V2GaSn2 (Cmce): theory against experiment

Volume
- calculated, DFT-PBE: 17.93 Å³/atom
- calculated, DFT-r2SCAN: 17.83 Å³/atom
- expt.: 17.69 Å³/atom (diffraction)